DFT results

crystal & symmetry & case & measured & functional & remark & result \\
\hline
Fe2Ca3O5 & Immm & - & - & DFT (r2SCAN) & doubtful: two programs disagree under PBEsol & lattice parameter c 19.91 angstrom \\
ZnPrLaCa & I4/mmm & - & - & DFT-PBEsol & doubtful & lattice parameter c 17.09 angstrom \\
Hg2CdMgSe4 & I-42m & uniaxially strained by +1.6% along [100] & - & hybrid DFT (HSE06) & - & lattice parameter c 12.09 angstrom; mass density 6.194 g/cm³; average nearest-neighbour interatomic distance 2.618 angstrom; distance from magnesium to the closest atom in its first coordination shell 2.586 angstrom; maximum distance from Mg to its first-shell neighbors 2.586 angstrom; average lateral strain -0.659 % \\
AuTiZr2 & P4/mmm & biaxially strained by -1.6% in the (100) plane & - & DFT (r2SCAN) & - & lattice parameter c 7.952 angstrom; mass density 8.994 g/cm³; average nearest-neighbour interatomic distance 2.982 angstrom; distance from gold to the closest atom in its first coordination shell 2.978 angstrom; maximum distance from Au to its first-shell neighbors 3.202 angstrom; perpendicular strain ε_⊥ along the (100) normal 1.627 % \\
TaAl2C3 & P-3m1 & biaxially strained by -2% in the (10-10) plane & - & DFT-PBEsol & - & lattice parameter c 7.346 angstrom; mass density 7.575 g/cm³; average nearest-neighbour interatomic distance 2.130 angstrom; distance from aluminum to the closest atom in its first coordination shell 2.107 angstrom; maximum distance from Al to its first-shell neighbors 2.203 angstrom; perpendicular strain ε_⊥ along the (10-10) normal 1.321 % \\
wurtzite BeO & P6_3mc & biaxially strained by -1% in the (10-10) plane & unstrained BeO (P63mc): density = 3000 kg/m³ (300 K); unstrained BeO (wurtzite, P63mc): a = 2.69, c = 4.39 Å (293 K) & DFT (r2SCAN) & - & lattice parameter c 4.326 angstrom; mass density 3.079 g/cm³; average nearest-neighbour interatomic distance 1.634 angstrom; distance from beryllium to the closest atom in its first coordination shell 1.634 angstrom; maximum distance from Be to its first-shell neighbors 1.641 angstrom; perpendicular strain ε_⊥ along the (10-10) normal 0.468 % \\
CoRuZrSc & P4mm & biaxially strained by -2.4% in the (100) plane & - & DFT (r2SCAN) & - & lattice parameter c 6.157 angstrom; mass density 7.852 g/cm³; average nearest-neighbour interatomic distance 2.718 angstrom; distance from cobalt to the closest atom in its first coordination shell 2.698 angstrom; maximum distance from Co to its first-shell neighbors 3.253 angstrom; perpendicular strain ε_⊥ along the (100) normal 1.504 % \\
CuGdOSe & P4/nmm & uniaxially strained by +2.25% along [100] & unstrained CuGdOSe (P4/nmm): a = 3.919, c = 8.723 Å (powder X-ray diffraction) & DFT-PBEsol & - & lattice parameter c 8.476 angstrom; mass density 8.075 g/cm³; average nearest-neighbour interatomic distance 2.360 angstrom; distance from selenium to the closest atom in its first coordination shell 2.472 angstrom; maximum distance from Se to its first-shell neighbors 2.486 angstrom; average lateral strain -0.675 % \\